Simulation summary

B1 LaTe
functional: SCAN
volume: 34.0 Å³/atom
measured: volume 32.91 Å³/atom (diffraction)

orthorhombic ordered Sn0.75Ge0.25O2 [Immm], +1% isotropic strain within the (100) plane
functional: rigid-ion Morse (force field)
volume: 11.5 Å³/atom

orthorhombic Ag1 Li2 Sb1 [Cmcm], +2.4% equibiaxial strain in (001), other strain components zero
functional: HSE06@PBE
calculated min. direct gap: 0.688 eV

In3Ga2Sb5 [R3m]
functional: MACE-MPA-0 (machine-learned potential)
volume: 33.6 Å³/atom

hexagonal B1 N1 [P6_3/mmc], +1% isotropic strain within the (0001) plane
functional: vdW-DF-cx
remark: without LO-TO splitting
highest-frequency Γ mode without LO–TO splitting: 1294 cm-1
measured: unstrained B1 N1 (hexagonal, P63/mmc): highest zone-centre phonon 1370 cm⁻¹ (Lorentz oscillator parameters from literature infrared data)

rhombohedral La4 O12 Si3 [R-3]
functional: MACE-MPA-0 (machine-learned potential)
volume: 11.1 Å³/atom

orthorhombic Al1 B3 N3 P1 [Pmm2]
functional: SCAN
remark: doubtful
m_e*: 0.56 m_e

hcp Al
functional: PET-MAD-S 1.6 (machine-learned potential)
lowest optical-branch frequency at the BZ center (negative for an imaginary mode): 159.2 cm-1

tetragonal Bi1 Hf2 K1 O6 [I-42m]
functional: r²SCAN
m_e*: 0.47 m_e

rutile SnO2, -2% [001] uniaxial strain
functional: PET-OMat-S (machine-learned potential)
E(ε) − E(0): 4.653 meV atom⁻¹
σ (uniaxial, tension positive): -5.942 GPa

orthorhombic Ba1 O9 Sr2 Zr3 [Cmmm]
functional: MACE-MPA-0 (machine-learned potential)
lowest optical-branch frequency at the BZ center (negative for an imaginary mode): -106.9 cm-1

tetragonal Cu1 O4 Pr2 [I4/mmm], -1% [100] uniaxial strain
functional: CHGNet 0.3.0 (machine-learned potential)
E(ε) − E(0): 0.402 meV atom⁻¹
σ (uniaxial, tension positive): -1.051 GPa

monoclinic Ag3 Cu5 O4 [C2]
functional: GGA-PBEsol
m_e*: 1.13 m_e

trigonal C2 Cs2 Pd1 [P-3m1], 0.5 GPa
functional: PET-OMat-S (machine-learned potential)
remark: without LO-TO splitting
highest-frequency Γ mode without LO–TO splitting: 1833 cm-1
measured: C2 Cs2 Pd1 (P-3m1) at ambient pressure: highest zone-centre phonon 1841 cm⁻¹ (powder, Raman)

kyanite (Al2SiO5) [P-1], +1% uniaxial strain along [001]
functional: PET-MAD-S 1.6 (machine-learned potential)
volume: 9.2 Å³/atom
measured: unstrained Al2SiO5 (P-1): volume 9.19 Å³/atom (diffraction)

rhombohedral Co1 Ru1 Si4 [R-3m]
functional: GGA-PBE
lattice parameter a: 3.748 Å
c lattice constant: 20.65 Å
volumetric mass density: 5.401 g/cm³
average distance from each atom to its closest neighbor: 2.325 Å

Mg1 O1
functional: GGA-PBEsol
modulus of rigidity (Hill average): 125.4 GPa
E_VRH: 297.4 GPa
elastic modulus C11: 293.4 GPa
elastic modulus C12: 90.38 GPa
elastic modulus C44: 144.4 GPa
measured: shear modulus 130.3 GPa (periclase, 298 K, isotropic average), Young's modulus 320 GPa (cubic), C11 289 GPa (single crystal, 293 K), C12 95.3 GPa (periclase, single crystal, 298 K), C44 156.1 GPa (single crystal, 298 K, adiabatic)

trigonal ordered Ta0.5Nb0.5S2 [P-3m1], +2.4% [1-100] uniaxial strain
functional: PBE+D3(BJ)
N(E) within ~0.4 eV of E_F: 0.489 states/eV per atom
E(ε) − E(0): 4.855 meV atom⁻¹
σ (uniaxial, tension positive): 3.621 GPa

orthorhombic Nb1 Sn2 [Fddd], -2.4% [001] uniaxial strain
functional: GGA-PBEsol
N(E) within ~0.4 eV of E_F: 0.515 states/eV per atom
E(ε) − E(0): 6.591 meV atom⁻¹
σ (uniaxial, tension positive): -3.927 GPa

orthorhombic Mo2 Nb1 Ti1 [Imm2], -1.6% [100] uniaxial strain
functional: GGA-PBE
volume: 16.3 Å³/atom

Al3GaSe4 [I422], at 3 GPa
functional: GGA-PBEsol
volume: 20.6 Å³/atom

hexagonal Nb1 Si1 W1 [P-62m]
functional: MS2
N(E) within ~0.2 eV of E_F: 0.363 states/eV per atom

Mo7Co [Cmmm]
functional: MACE-MPA-0 (machine-learned potential)
formation energy: 0.10 eV per atom

cubic Fe2 Ta1 W1 [Fm-3m]
functional: GGA-PBEsol
formation energy: 0.00 eV per atom